Simulation summary

simple cubic Si / PET-OMat-S (machine-learned potential) / volume: 16 Å³/atom; vs experiment: Si (Fd-3m): volume 20.02 Å³/atom (298 K, diffraction)
CrMn3O8 (No. 12) / DFT (PBE) / volume: 9 Å³/atom
AgCu4NiSn2 (No. 6), +1.6% biaxial strain in the (010) plane / r2SCAN meta-GGA / volume: 15 Å³/atom
AlP (No. 194) / rev-vdW-DF2 / volume: 25 Å³/atom